At the GGA-PBE level, SrBi2SnO6 (R32) shows a lattice parameter a of 6.151 Å, a lattice parameter c of 15.83 Å, a ρ of 6.917 g/cm^3 and a mean nearest-neighbour distance of 2.148 Å. Measurements on unstrained Ta2O5 (rhombic) find a density of 8.2 g/cm³. At the GGA-PBE level, Ta2O5 (tantalum oxide) (No. 59) (biaxially strained by -1.5% in the (100) plane) shows a lattice parameter a of 3.909 Å, a b of 12.91 Å, a lattice parameter c of 3.850 Å, a ρ of 7.553 g/cm^3, a mean nearest-neighbour distance of 1.938 Å and a minimum distance from Ta to its nearest neighbors of 1.899 Å. At the r²SCAN level, GeSiO4 (P2) shows a lattice parameter a of 5.529 Å, a b of 4.951 Å, a lattice parameter c of 8.592 Å, a ρ of 3.489 g/cm^3, a mean nearest-neighbour distance of 1.651 Å and a lattice angle β of the conventional cell of 90.07 deg. Measurements on Ba2ZnMoO6 (Fm-3m) at ambient pressure find a = 8.103 Å. According to GGA-PBE, double perovskite Ba2ZnMoO6 (at p = 4.5 GPa) has a lattice parameter a of 8.100 Å, a ρ of 6.648 g/cm^3, a mean nearest-neighbour distance of 2.135 Å and an avg. NN distance at the Zn site (6 neighbors) of 2.122 Å. At the LDA level, Sc3In2N5 (scandium indium nitride) (No. 71) (at p = 5 GPa) shows a lattice parameter a of 3.166 Å, a b of 4.484 Å, a lattice parameter c of 15.73 Å, a ρ of 6.464 g/cm^3, a mean nearest-neighbour distance of 2.203 Å and a minimum distance from N to its nearest neighbors of 2.159 Å. According to rev-vdW-DF2, WHfS2Te2 (No. 187) (biaxially strained by -0.5% in the (0001) plane) has a lattice parameter a of 3.505 Å, a lattice parameter c of 13.12 Å, a ρ of 8.111 g/cm^3, a mean nearest-neighbour distance of 2.648 Å, a minimum distance from Hf to its nearest neighbors of 2.561 Å and a longest Hf bond length in the first coordination shell of 2.561 Å. According to PBE+U, V2Mo4TlO17 (P-3m1) has a lattice parameter a of 5.489 Å and a lattice parameter c of 14.37 Å. At the GGA-PBE level, MgCdZn2O4 (Amm2) (+2.4% biaxial strain in the (001) plane) shows a lattice parameter a of 3.435 Å, a b of 8.186 Å, a lattice parameter c of 8.177 Å, a ρ of 4.788 g/cm^3, a mean nearest-neighbour distance of 2.030 Å and a minimum distance from O to its nearest neighbors of 2.003 Å. As measured, YAlO3 (orthorhombic perovskite, Pnma) has a density of 5.35 g/cm³. According to GGA-PBE, YAlO3 (yttrium aluminum oxide) (No. 140) has a lattice parameter a of 5.254 Å, a lattice parameter c of 7.480 Å, a ρ of 5.271 g/cm^3, a mean nearest-neighbour distance of 1.980 Å and a d_min(Al–any atom) of 1.870 Å. According to GGA-PBEsol, Cd4MnSe5 (R3m) has a lattice parameter a of 4.275 Å, a lattice parameter c of 52.08 Å, a ρ of 5.435 g/cm^3, a mean nearest-neighbour distance of 2.596 Å, a minimum distance from Mn to its nearest neighbors of 2.492 Å and a longest Mn bond length in the first coordination shell of 2.556 Å. In experiments on Li2AuIn (F-43m) at ambient pressure, a = 6.466 Å (diffraction). According to r²SCAN, Li2AuIn (F-43m) (at 5 GPa) has a lattice parameter a of 6.332 Å, a ρ of 8.520 g/cm^3, a mean nearest-neighbour distance of 2.742 Å and an avg. NN distance at the In site (8 neighbors) of 2.742 Å. At the GGA-PBEsol level, Pb2HfTiO6 (lead hafnium titanium oxide) (No. 160) (biaxially strained by +1% in the (11-20) plane) shows a lattice parameter a of 5.712 Å, a lattice parameter c of 14.21 Å, a ρ of 9.222 g/cm^3, a mean nearest-neighbour distance of 2.057 Å, a minimum distance from Hf to its nearest neighbors of 2.002 Å and a longest Hf bond length in the first coordination shell of 2.181 Å. Experimentally, ScCuO2 (P63/mmc) at ambient pressure has a = 3.217, c = 11.405 Å (200 K, diffraction). At the GGA-PBE level, 2H-ScCuO2 (No. 194) (at p = 3 GPa) shows a lattice parameter a of 3.218 Å, a lattice parameter c of 11.43 Å, a ρ of 4.552 g/cm^3, a mean nearest-neighbour distance of 1.906 Å and an avg. NN distance at the Sc site (6 neighbors) of 2.121 Å. At the GGA-PBE level, Cs2AgSbI6 (No. 123) (ε_[110] = -0.75%, uniaxial) shows a lattice parameter a of 6.044 Å, a lattice parameter c of 12.45 Å, a ρ of 4.590 g/cm^3, a mean nearest-neighbour distance of 3.222 Å, a minimum distance from Cs to its nearest neighbors of 4.026 Å and a longest Cs bond length in the first coordination shell of 4.332 Å. At the GGA-PBE level, Li9Sn4 intermetallic (No. 194) (biaxially strained by +1.6% in the (0001) plane) shows a lattice parameter a of 4.821 Å, a lattice parameter c of 25.62 Å, a ρ of 3.460 g/cm^3, a mean nearest-neighbour distance of 2.823 Å, a minimum distance from Sn to its nearest neighbors of 2.694 Å and a longest Sn bond length in the first coordination shell of 3.391 Å. According to PBE+D3(BJ), V2WMoS8 (Pmm2) (-0.8% biaxial strain in the (010) plane) has a lattice parameter a of 3.120 Å, a b of 11.82 Å, a lattice parameter c of 5.414 Å, a ρ of 5.307 g/cm^3, a mean nearest-neighbour distance of 2.348 Å and a minimum distance from V to its nearest neighbors of 2.333 Å. According to PBE+U, LiCoVF6 (lithium cobalt vanadium fluoride) (No. 150) has a lattice parameter a of 8.763 Å and a lattice parameter c of 4.571 Å. According to GGA-PBE, YScInN3 (yttrium scandium indium nitride) (No. 156) has a lattice parameter a of 3.357 Å, a lattice parameter c of 8.045 Å, a ρ of 6.149 g/cm^3, a mean nearest-neighbour distance of 2.332 Å, a minimum distance from Y to its nearest neighbors of 2.388 Å and a longest Y bond length in the first coordination shell of 2.397 Å. According to PBE+D3(BJ), MoCrO5S (No. 6) has a lattice parameter a of 4.292 Å, a b of 6.195 Å, a lattice parameter c of 5.556 Å, a ρ of 3.147 g/cm^3, a mean nearest-neighbour distance of 1.723 Å and a lattice angle β of the conventional cell of 111.7 deg. At the GGA-PBE level, GeSi3 (No. 11) shows a lattice parameter a of 6.433 Å, a b of 3.896 Å, a lattice parameter c of 6.746 Å, a ρ of 3.082 g/cm^3, a mean nearest-neighbour distance of 2.380 Å and a lattice angle β of the conventional cell of 90.02 deg. According to GGA-PBE, Y3FeGa10 intermetallic (No. 47) has a lattice parameter a of 4.124 Å, a b of 4.214 Å and a lattice parameter c of 15.58 Å. At the GGA-PBE level, HfTi2N3 (hafnium titanium nitride) (No. 71) (ε_[100] = -2.4%, uniaxial) shows a lattice parameter a of 3.014 Å, a b of 4.374 Å, a lattice parameter c of 9.337 Å, a ρ of 8.534 g/cm^3, a mean nearest-neighbour distance of 2.136 Å and a minimum distance from Ti to its nearest neighbors of 2.110 Å. According to GGA-PBE, Sr3ZrTi2O9 (strontium zirconium titanium oxide) (No. 123) has a lattice parameter a of 4.039 Å, a lattice parameter c of 12.02 Å, a ρ of 5.030 g/cm^3, a mean nearest-neighbour distance of 2.144 Å, a minimum distance from O to its nearest neighbors of 1.930 Å and a longest O bond length in the first coordination shell of 2.128 Å. Experiment gives unstrained ReAg2Cl6 (R-3) a = 6.573, c = 16.731 Å (293 K, diffraction). At the rev-vdW-DF2 level, ReAg2Cl6 (R-3) (-0.8% biaxial strain in the (0001) plane) shows a lattice parameter a of 6.457 Å, a lattice parameter c of 16.86 Å, a ρ of 5.030 g/cm^3, a mean nearest-neighbour distance of 2.407 Å, a minimum distance from Re to its nearest neighbors of 2.369 Å and a longest Re bond length in the first coordination shell of 2.369 Å. According to GGA-PBEsol, Pb2TiSnO6 (P4mm) (+3.6% biaxial strain in the (110) plane) has a lattice parameter a of 4.019 Å, a lattice parameter c of 8.468 Å, a ρ of 8.235 g/cm^3, a mean nearest-neighbour distance of 2.081 Å, a minimum distance from Pb to its nearest neighbors of 2.529 Å and a longest Pb bond length in the first coordination shell of 3.157 Å. At the GGA-PBEsol level, Ca2TiReO6 (Fm-3m) shows a lattice parameter a of 7.758 Å, a ρ of 5.837 g/cm^3 and a mean nearest-neighbour distance of 2.095 Å. At the GGA-PBEsol level, TiPdSi4 (titanium palladium silicide) (No. 22) (at p = 20 GPa) shows a lattice parameter a of 4.552 Å, a b of 7.656 Å, a lattice parameter c of 8.630 Å, a ρ of 5.889 g/cm^3 and a mean nearest-neighbour distance of 2.503 Å. Experiment gives CoPt (P4/mmm) a = 2.691, c = 3.684 Å (diffraction). Experiment gives CoPt (phase not stated) a density of 15.7 g/cm³ (X-ray density). According to GGA-PBEsol, L10 CoPt (No. 123) (NSP calculation) has a lattice parameter a of 2.649 Å, a lattice parameter c of 3.592 Å, a ρ of 16.73 g/cm^3 and a mean nearest-neighbour distance of 2.595 Å. At the GGA-PBEsol level, AlCoPtNi intermetallic (No. 47) shows a lattice parameter a of 3.621 Å, a b of 3.662 Å, a lattice parameter c of 3.704 Å, a ρ of 11.48 g/cm^3, a mean nearest-neighbour distance of 2.575 Å and a minimum distance from Al to its nearest neighbors of 2.575 Å. At the r²SCAN level, Mg2CdZnO4 (magnesium cadmium zinc oxide) (No. 123) shows a lattice parameter a of 4.396 Å, a lattice parameter c of 4.399 Å, a ρ of 5.673 g/cm^3 and a mean nearest-neighbour distance of 2.198 Å. According to GGA-PBE, Ga3AlO6 (gallium aluminum oxide) (No. 8) (ε_[010] = -1.6%, uniaxial) has a lattice parameter a of 12.41 Å, a b of 2.991 Å, a lattice parameter c of 5.836 Å, a ρ of 5.246 g/cm^3, a mean nearest-neighbour distance of 1.876 Å and a minimum distance from O to its nearest neighbors of 1.850 Å. At the GGA-PBEsol level, K2TaNbO6 (potassium tantalum niobium oxide) (No. 6) shows a lattice parameter a of 4.006 Å, a b of 3.980 Å, a lattice parameter c of 7.995 Å, a ρ of 5.837 g/cm^3, a mean nearest-neighbour distance of 2.106 Å and a lattice angle β of the conventional cell of 90.05 deg.